DFT results

[PET-OMAD-S (machine-learned potential)] MgLa₂Ni₂ (space group P4/mbm), biaxially strained by +1% in the (001) plane: atomic volume = 21.8 A^3/atom
[DFT (PBEsol)] Mn₂Cu₂GeSb (space group Pmm2), biaxially strained by +1% in the (100) plane: atomic volume = 14.8 A^3/atom
[DFT (r2SCAN)] α-quartz SiO₂ (space group P3₂21), under an applied pressure of 3 GPa: atomic volume = 11.8 A^3/atom; vs expt.: SiO2 (P3121) at ambient pressure: volume 12.58 Å³/atom (diffraction)
[PET-OMat-S+D3(BJ) (machine-learned potential)] SnGeSb₄Te₈ (space group Cm), biaxially strained by +1.2% in the (001) plane: atomic volume = 32.9 A^3/atom
[GFN1-xTB (tight binding)] GaAl7P8 (space group R3m): atomic volume = 21.6 A^3/atom
[DFT (PBE)] Co₄ZnPb (space group P-6m2): atomic volume = 13.8 A^3/atom
[DFT (LDA)] Li₃Bi (space group P6₃/mmc): atomic volume = 19.7 A^3/atom
[PET-OMat-S (machine-learned potential)] Sn2GeSi3N8 (space group C2), +0.8% biaxial strain in the (001) plane: atomic volume = 11.9 A^3/atom
[PET-OMAD-S+D3(BJ) (machine-learned potential)] La₂TaSbO₈ (space group Cm), biaxially strained by +2% in the (010) plane: atomic volume = 14.2 A^3/atom
[MEAM (force field)] Fe₂Co (space group R32), biaxially strained by -1.5% in the (0001) plane: atomic volume = 11.3 A^3/atom
[PET-OMat-S (machine-learned potential)] Nd₂CuO₄ (space group I4/mmm), uniaxially strained by +1.5% along [100]: atomic volume = 14.0 A^3/atom; vs expt.: unstrained Nd2CuO4 (I4/mmm): volume 13.57 Å³/atom (293 K, diffraction)
[DFT (PBEsol)] α-NbPd₃, biaxially strained by -2.4% in the (100) plane: atomic volume = 14.7 A^3/atom; vs expt.: unstrained NbPd3 (I4/mmm): volume 14.90 Å³/atom (diffraction)
[DFT (PBEsol)] HfSiN₂O (space group Cc): atomic volume = 15.1 A^3/atom
[PBE+rVV10L] AlRu (space group R-3m): atomic volume = 14.1 A^3/atom; vs expt.: AlRu (Pm-3m): volume 13.39 Å³/atom (diffraction)
[DFT (PBE)] Zn2SSe (space group R3m): atomic volume = 21.8 A^3/atom
[DFT (PBE)] Ru (space group Fm-3m): atomic volume = 13.7 A^3/atom; vs expt.: Ru (P63/mmc): volume 13.57 Å³/atom (diffraction)
[PBE+D3(BJ)] Sn₄Se₃S₅ (space group Cm), biaxially strained by +0.75% in the (001) plane: atomic volume = 23.9 A^3/atom
[DFT (r2SCAN)] InBSb₂ (space group P-4m2): atomic volume = 26.0 A^3/atom
[GFN1-xTB (tight binding)] Co₂Ni₂GeSi₃ (space group Pm), biaxially strained by -3% in the (100) plane: atomic volume = 12.6 A^3/atom
[PBE+U] K₂Ni₂Ta₄O₁₃ (space group C2/m): atomic volume = 14.1 A^3/atom
[DFT (PBEsol)] GaBP2 (space group R3m), -1.5% biaxial strain in the (0001) plane: atomic volume = 15.2 A^3/atom
[DFT (PBEsol)] GeSiO₄ (space group P6₃), uniaxially strained by -1.5% along [0001]: atomic volume = 16.5 A^3/atom
[PET-OMat-S (machine-learned potential)] cubic Ca₂Sn (space group Fm-3m): atomic volume = 36.1 A^3/atom
[MACE-MPA-0 (machine-learned potential)] KLaHf₂O₆ (space group P4/mmm): atomic volume = 14.0 A^3/atom
[DFT (PBE)] Ni₆Si₂Ge (space group P-6), under an applied pressure of 15 GPa: atomic volume = 10.7 A^3/atom
[DFT (PBE)] Sn (space group P63/mmc): atomic volume = 36.4 A^3/atom; vs expt.: Sn (I41/amd): volume 27.05 Å³/atom (diffraction)
[AM05] behierite (BTaO₄): atomic volume = 8.8 A^3/atom; vs expt.: volume 8.82 Å³/atom (diffraction)
[Stillinger-Weber (force field)] HgZn₄S₅ (space group R3m): atomic volume = 20.8 A^3/atom
[DFT (PBEsol)] CsCl-type TiRu: atomic volume = 14.1 A^3/atom; vs expt.: volume 14.47 Å³/atom (diffraction)
[PET-OMAD-S (machine-learned potential)] MnFeNi (space group P3m1): atomic volume = 10.2 A^3/atom
[DFT (LDA)] Heusler Rh₂CuSn (space group Fm-3m), biaxially strained by +1.2% in the (001) plane: atomic volume = 14.2 A^3/atom; vs expt.: unstrained Rh2CuSn (Fm-3m): volume 14.51 Å³/atom (diffraction)
[DFT (PBEsol)] Cr₃Ta₃C₄ (space group P-3m1), under an applied pressure of 5 GPa: atomic volume = 11.1 A^3/atom